As measured, undoped Ag3PS4 (Pmn21) has an optical gap of 2.43 eV (at room temperature, by diffuse reflectance). With DFT-HSE06, we obtain for Ir substituting for P in Ag3PS4 in Pmn21 (1 in 4) a calculated widest gap near the Fermi level of 1.337 eV and a calculated gap between filled and empty levels of 1.337 eV.